{"formula": "YPdP", "sg": "P63/mmc", "xc": "WC", "E_form [eV atom⁻¹]": -1.3}
{"formula": "Sr3SSe2", "sg": "P-3m1", "case": "pressure: 2 GPa", "xc": "WC", "computed direct gap E_g,dir [eV]": 2.609}
{"formula": "NiRhP", "sg": "P-62m", "xc": "r2SCAN", "E_form [eV atom⁻¹]": -0.6}
{"formula": "NaAuCdSiS2Se2", "sg": "P1", "xc": "HSE06", "computed VBM–CBM gap [eV]": 2.4}
{"formula": "WV3Si2", "sg": "Fmm2", "case": "at the lattice parameters of Ta3WSi2", "xc": "HSE06", "computed VBM–CBM gap [eV]": 0.0}
{"formula": "Ga4NP2As", "sg": "I-42m", "xc": "PET-OMAD-S+D3(BJ) (machine-learned potential)", "lowest Γ-point phonon frequency excluding acoustic modes (imaginary reported as negative) [1/cm]": 90.36}
{"formula": "CsRbPb2Br6", "sg": "Pmn21", "xc": "PBEsol", "longitudinal sound speed in the polycrystalline material [km/s]": 2.208, "transverse acoustic velocity v_T in polycrystalline form [km/s]": 1.185, "elastic Debye temperature θ_D [K]": 119.6}
{"formula": "GaZnPdRh", "sg": "F-43m", "xc": "PBEsol", "E_form [eV atom⁻¹]": -0.6}
{"formula": "strontium phosphide", "sg": "P-3m1", "xc": "PET-OMAD-S (machine-learned potential)", "lowest Γ-point phonon frequency excluding acoustic modes (imaginary reported as negative) [1/cm]": 105.4}
{"formula": "Hf2KN3", "sg": "P-3m1", "xc": "PET-OMat-S (machine-learned potential)", "cell volume per atom [Å³ per atom]": 14}
{"formula": "GaAl3N4", "sg": "P6_3mc", "xc": "PET-OMat-S (machine-learned potential)", "mean κ_lat (T = 300 K) [W/m·K]": 98.67, "phonon thermal conductivity perpendicular to the c-axis at 300 K [W/m·K]": 95.85, "lattice contribution to the c-axis thermal conductivity at 300 K [W/m·K]": 104.3, "isotopically pure lattice thermal conductivity κ_pure at 300 K, averaged over x, y and z [W/m·K]": 102.8}
{"formula": "PdPt6Ti", "sg": "P4/mmm", "case": "(001) in-plane biaxial strain of +1%", "xc": "MACE-MPA-0 (machine-learned potential)", "remark": "without LO-TO splitting", "highest phonon wavenumber at q = 0 (without LO–TO splitting) [1/cm]": 188}
{"formula": "CrB-type YGe", "case": "(001) in-plane biaxial strain of -1.6%", "xc": "r2SCAN", "remark": "without LO-TO splitting", "highest phonon wavenumber at q = 0 (without LO–TO splitting) [1/cm]": 219}
{"formula": "Ag2InGaTe4", "sg": "I-42m", "experimental value": "AgGa0.5In0.5Te2 (alloy, I-42d): band gap = 1.12 eV (film, 295 K, optical absorption edge)", "xc": "HSE06", "computed VBM–CBM gap [eV]": 0.6}
{"formula": "Pt2YCa", "sg": "P4/mmm", "case": "uniaxial strain ε = -1.5% along [001]", "xc": "PET-OMat-S (machine-learned potential)", "remark": "without LO-TO splitting", "highest phonon wavenumber at q = 0 (without LO–TO splitting) [1/cm]": 229}
{"formula": "PbAuTeF", "sg": "P4/nmm", "case": "pressure: 6 GPa", "xc": "HSE12s", "computed direct gap E_g,dir [eV]": 1.568}
{"formula": "Nb3Mo3RuIr", "sg": "Pmm2", "xc": "PBEsol", "cell volume per atom [Å³ per atom]": 16}
{"formula": "chalcopyrite zinc silicon nitride", "case": "pressure: 1.5 GPa", "xc": "PET-MAD-S 1.6+D3(BJ) (machine-learned potential)", "mean κ_lat (T = 300 K) [W/m·K]": 56.98, "phonon thermal conductivity perpendicular to the c-axis at 300 K [W/m·K]": 56.23, "lattice contribution to the c-axis thermal conductivity at 300 K [W/m·K]": 58.50, "isotopically pure lattice thermal conductivity κ_pure at 300 K, averaged over x, y and z [W/m·K]": 60.87}
{"formula": "HfCu2As2", "sg": "P-3m1", "xc": "HSE12s", "computed VBM–CBM gap [eV]": 0.0}
{"formula": "AlInScN3", "sg": "P3m1", "case": "pressure: 8 GPa", "xc": "LAK", "computed VBM–CBM gap [eV]": 2.3}
{"formula": "CdIn2Te2Se2", "sg": "C2", "xc": "PET-OMAD-S (machine-learned potential)", "elastic Debye temperature θ_D [K]": 168.9}
{"formula": "Pt3Mo", "sg": "P4/mmm", "xc": "PBEsol", "bulk elastic modulus [GPa]": 293}
{"formula": "RhMoV2", "sg": "P4/mmm", "xc": "r2SCAN+SOC", "density of states within about 0.2 eV of the Fermi energy [states/eV per atom]": 1.105, "⟨v_F⟩ [10⁵ m/s]": 3.038}
{"formula": "Cu2TaW", "sg": "P-6m2", "xc": "EAM (force field)", "remark": "without LO-TO splitting", "highest phonon wavenumber at q = 0 (without LO–TO splitting) [1/cm]": 224}